Computed values

vdW-DF-cx predicts that Hg4BeTe5 (space group Imm2, #44) has a heat of formation of -0.12 eV atom⁻¹.
vdW-DF-C09 gives W2MoReS8 (space group P-6m2, #187) (remark: doubtful: it includes the strain energy of another functional's geometry) a heat of formation of -1.07 eV atom⁻¹.
RPBE predicts that BaSrCaMgSn2O8 (space group P3m1, #156) (remark: doubtful: it includes the strain energy of another functional's geometry) has a heat of formation of -2.03 eV atom⁻¹.
GGA-PBEsol predicts that ordered MgS0.8Se0.2 (space group R3m, #160) has a heat of formation of -1.37 eV atom⁻¹.
GGA-PBE predicts that Bi2FeGaO6 (space group R3, #146) has a heat of formation of -1.34 eV atom⁻¹.
GGA-PBEsol predicts that Sn2Si5Ge7 (space group Imm2, #44) (Imm2 order with 43% unlike pairs) has a heat of formation of 0.05 eV atom⁻¹.
SevenNet-l3i5 (machine-learned potential) predicts that Ba2ZrTiO6 (space group Amm2) has a heat of formation of -3.15 eV atom⁻¹.
MACE-MPA-0 (machine-learned potential) gives MoCu2Al (space group P4/mmm, #123) a heat of formation of -0.01 eV atom⁻¹.
SevenNet-0 (machine-learned potential) gives ZrSiC2 (space group Cm) a heat of formation of -0.13 eV atom⁻¹.
r2SCAN+SOC gives Ta2Br (space group C2/m, #12) (remark: doubtful: it includes the strain energy of another functional's geometry) a heat of formation of 0.12 eV atom⁻¹.
In experiments on PtTe2 (P-3m1), the formation enthalpy is -14 kcal/mol (298 K). rev-vdW-DF2 gives PtTe2 (space group P-3m1) a heat of formation of -0.31 eV atom⁻¹.
When ZnSiO3 (phase not stated) is measured, the formation enthalpy is -1260 kJ/mol (298 K). PBE+D3(BJ) predicts that ZnSiO3 (space group Cm) has a heat of formation of -1.99 eV atom⁻¹.
LDA gives ordered SnTe1.5S0.5 (space group R-3m, #166) a heat of formation of -0.16 eV atom⁻¹.
GGA-PBE predicts that ScSn2 (space group I41/amd, #141) has a heat of formation of -0.47 eV atom⁻¹.
PET-OMat-S (machine-learned potential) predicts that Nb3WC2 (space group Cm, #8) has a heat of formation of -0.41 eV atom⁻¹.
GGA-PBEsol gives LiRuSn4 (space group I4/mcm, #140) (remark: doubtful: it includes the strain energy of another functional's geometry) a heat of formation of -0.29 eV atom⁻¹.
PET-OMat-S (machine-learned potential) gives Cs4TiGeCl12 (space group R-3m, #166) a heat of formation of -1.83 eV atom⁻¹.
SevenNet-l3i5 (machine-learned potential) gives Zn3SSe2 (space group P3m1, #156) a heat of formation of -0.53 eV atom⁻¹.
PBEsol+D3(BJ) gives ordered AlTe0.25Se0.25S0.5 (space group P3m1, #156) (P3m1 order with 12% unlike pairs) (remark: doubtful: it includes the strain energy of another functional's geometry) a heat of formation of -0.61 eV atom⁻¹.
When Pt3Fe (Pm-3m) is measured, the formation enthalpy is -82.78 kJ/mol (high-temperature direct synthesis calorimetry). GGA-PBE predicts that L12 Pt3Fe (space group Pm-3m) (remark: not the ground state) has a heat of formation of -0.20 eV atom⁻¹.
PBE+D3(BJ) gives ReWS4 (space group P-3m1, #164) a heat of formation of -0.66 eV atom⁻¹.
GGA-PBE predicts that HfZr2N3 (space group P-3m1, #164) has a heat of formation of -1.76 eV atom⁻¹.
SevenNet-0+D3(BJ) (machine-learned potential) predicts that GeHfO4 (space group P63mc, #186) has a heat of formation of -2.48 eV atom⁻¹.
PET-OMAD-S (machine-learned potential) gives Li4PdCdIn2 (space group R3m, #160) a heat of formation of -0.40 eV atom⁻¹.